DFT (r2SCAN) predicts that monoclinic cadmium arsenate in C2, #5 has a volume of 14 Å³/atom. Experiment gives Cd3(AsO4)2 (P21/c) a volume of 13.91 Å³/atom (diffraction).
DFT (PBE) predicts that tetragonal Ir₄ScErSi₄ in P4mm, #99 has an energy of formation of -1.0 eV/atom.